First-principles data

| compound | symmetry | case | functional | remark | V/N [Å3/atom] | observed |
|---|---|---|---|---|---|---|
| SnTiCs₄Cl₁₂ | P4/mmm | - | PBE | - | 33.5 | - |
| AuAsO₂ | P4mm | - | PBE | - | 14.4 | - |
| Sn₂SiGe₃ | Cm | +0.5% [010] uniaxial strain | r2SCAN | - | 26.1 | - |
| GaAl₃O₆ | R3 | - | PBEsol | - | 8.8 | - |
| ZrHfCl₈ | P1̄ | -3.6% equibiaxial strain in (100) | PBE+D3(BJ) | - | 26.7 | - |
| C15 Al₂Sc | - | - | PBE | - | 18.2 | - |
| bismuth | P4/nmm | - | LDA | doubtful | 32.8 | Bi (R-3m): volume = 35.38 Å³/atom (diffraction) |
| ZnRu₂Sr₆O₁₂ | C2/m | -2.4% equibiaxial strain in (001) | PET-OMAD-S+D3(BJ) (machine-learned potential) | - | 12.8 | - |
| Ga₂SbF | R3̄m | - | PBE | - | 19.2 | - |
| Mn₃RuO₈ | Pm | +0.8% [100] uniaxial strain | PBE | not the ground state; doubtful | 10.7 | - |
| delafossite CoPtO₂ | - | - | PET-OMat-S (machine-learned potential) | - | 10.5 | - |
| Na6SiTe | P-6m2 | - | PET-OMat-S (machine-learned potential) | - | 29.3 | - |
| WZr | Cmmm | - | PBE | - | 18.6 | - |
| Ni₄HfCaSi₄ | C2/m | -1% [100] uniaxial strain | PET-OMat-S (machine-learned potential) | - | 14.3 | - |
| ZrSi₂Ge₃ | I4̄m2 | - | PBE | - | 24.4 | - |
| VTiO₄ | I4̄m2 | - | SevenNet-0 (machine-learned potential) | - | 11.6 | - |
| tetragonal germanium oxide | - | +2% [100] uniaxial strain | PBEsol+D3(BJ) | - | 9.4 | unstrained GeO2 (P42/mnm): volume = 9.23 Å³/atom (diffraction) |
| Ti₃SnS₈ | P4̄ | - | GFN1-xTB (tight binding) | doubtful: it relaxed to a cell whose proportions differ from the given one's by over 8% | 21.0 | - |
| VTiCl₆ | P3̄1m | -1.6% [0001] uniaxial strain | PBE+D3(BJ) | - | 23.2 | - |
| Ga₃InB₄O₁₂ | R32 | -1.6% equibiaxial strain in (0001) | MACE-MPA-0+D3(BJ) (machine-learned potential) | - | 9.4 | - |
| L10 PtNi | - | ferromagnetic order | PBEsol | - | 12.8 | - |
| AlGa₂P₂As | P3m1 | under 4 GPa | GFN1-xTB (tight binding) | - | 21.2 | - |
| NiCoSi₄ | P4/mmm | - | GFN1-xTB (tight binding) | - | 14.2 | - |
| TiNi | P2₁/m | -1.5% equibiaxial strain in (010) | MEAM (force field) | doubtful: it relaxed to a cell whose proportions differ from the given one's by over 8% | 13.8 | unstrained TiNi (P21/m): volume = 13.68 Å³/atom (diffraction) |